Computed values

We ran PBEsol on In2AlP2Sb in Imm2 (+1.5% isotropic strain within the (100) plane) and found that its V/N is 27 A^3/atom.
When LiAuSe in P63/mmc (keeping the LiAuTe lattice) is calculated with PET-MAD-S 1.6 (machine-learned potential) (remark: without LO-TO splitting), the highest phonon wavenumber at q = 0 (without LO–TO splitting) is 170 cm-1.
When RbWO3 in Pm-3m is calculated with PBE, the theoretical bandgap is 0.0 eV.
As measured, unstrained Cu2FeGeS4 (I-42m) has an ordered moment of 3.5 μB (for Fe, 4.2 K, powder neutron diffraction). When stannite-type Cu2FeGeS4 (uniaxially strained by +1.6% along [001]) is calculated with PBEsol (remark: not the ground state), the N(E) within ~0.2 eV of E_F is 0.322 states/eV per atom, the spin polarization near E_F is -64.37 % and the max. atomic spin moment m_s is 3.103 Bohr magnetons.
Measurements on BaAgBi (P63/mmc) at ambient pressure find a volume of 32.39 Å³/atom (diffraction). We ran r2SCAN on BaAgBi in P63/mmc (at 0.5 GPa) and found that its V/N is 33 A^3/atom.
We ran LDA on ScIn2GaO6 in R3 (uniaxially strained by -0.8% along [11-20]) and found that its unit-cell edge length a is 5.291 angstrom, its unit-cell parameter c is 14.12 angstrom, its D_calc is 6.443 g/cm³, its avg. NN distance r_NN is 2.010 angstrom, its smallest first-neighbour distance of indium is 2.087 angstrom and its longest In bond length in the first coordination shell is 2.266 angstrom.
We ran GFN1-xTB (tight binding) on Ga4P3As in I-42m and found that its Voigt–Reuss–Hill shear modulus is 35.88 GPa, its VRH-averaged elastic modulus E is 91.12 GPa, its c11 is 99.70 GPa, its c12 is 49.17 GPa, its c13 is 49.21 GPa and its c33 is 99.59 GPa.
When SbNb2BiO10 in Pm is calculated with r2SCAN, the ΔH_f is -2.0 eV atom⁻¹.
When NbWO4 in Cm is calculated with r2SCAN (remark: doubtful: it includes the strain energy of another functional's geometry), the ΔH_f is -2.3 eV atom⁻¹.
When MnFe2Ni9 in Cmmm is calculated with PBEsol, the theoretical bandgap is 0.0 eV.
When InScAl4N6 in Cm is calculated with PBE, the orientationally averaged effective hole mass (harmonic average) is 1.305 m_e.
We ran PBEsol on CeO in R3m (remark: not the ground state) and found that its magnetization M is 0.0 μB per atom.
We ran SCAN on MoAg in Cmmm and found that its N(E) within ~0.2 eV of E_F is 0.642 states/eV per atom.
Experiment gives Se (P3221) a band gap of 1.8 eV (298 K). We ran r2SCAN+D4 on trigonal Se in P3221 (remark: doubtful: it relaxed to a cell whose proportions differ from the given one's by over 8%) and found that its theoretical bandgap is 1.1 eV.
As measured, As2O3 (Fd-3m) has a volume of 16.97 Å³/atom (295 K, diffraction). We ran LDA on cubic As2O3 and found that its V/N is 15 A^3/atom.
We ran PBE on CoMnTe2 in P-3m1 and found that its magnetization M is 0.7 μB per atom.
We ran PBEsol on BaFe2P2I2 in Immm (ε = +1% along [100], all other strain components zero) and found that its avg. NN distance r_NN is 2.390 angstrom, its smallest first-neighbour distance of phosphorus is 2.093 angstrom and its longest P bond length in the first coordination shell is 2.093 angstrom.
We ran PBE on Ni2HgSe3 in P-3m1 (keeping the Pt2HgSe3 lattice) and found that its theoretical bandgap is 0.0 eV.
We ran PBEsol on La2Ru3Fe3Si4 in P2/m and found that its smallest first-neighbour distance of lanthanum is 3.126 angstrom and its longest La bond length in the first coordination shell is 3.632 angstrom.
When YLuO3 in P3m1 is calculated with r2SCAN, the electron effective mass m* is 0.81 m_e.
When MnFePd3Ni3 in P4mm (-1.5% biaxial strain in the (001) plane, other dimensions held) is calculated with PBEsol, the N(E) within ~0.2 eV of E_F is 0.676 states/eV per atom, the spin polarization near E_F is -35.53 %, the max. atomic spin moment m_s is 3.563 Bohr magnetons, the strain energy is 8.946 meV/atom and the average of the two in-plane principal stresses (tension taken as positive) is -7.007 GPa.
When HCoO2 (P63/mmc) is measured, the volume is 7.77 Å³/atom (diffraction). We ran PBEsol on HCoO2 in Cmcm and found that its V/N is 8 A^3/atom.
We ran PBE+U on Ca2FeTaO6 in P21/m and found that its V/N is 12 A^3/atom.
When Cu2CdHfO4 in C2/m (+1% isotropic strain within the (001) plane) is calculated with MACE-MPA-0 (machine-learned potential), the V/N is 15 A^3/atom.